Computed values

BaS3 [Aea2], -1.2% strain applied along the [010] axis by OFR2 → cell volume per atom 27.3 A^3/atom; vs experiment: unstrained BaS3 (P21212): volume = 24.16 Å³/atom (diffraction)
TiHf2Ge6 [C222] by DFT (r2SCAN) → cell volume per atom 17.0 A^3/atom
Au3In2Sn [R32] by hybrid DFT (HSE06) → cell volume per atom 22.8 A^3/atom
RhAlCu6 [P4/mmm] by DFT (r2SCAN) → cell volume per atom 12.1 A^3/atom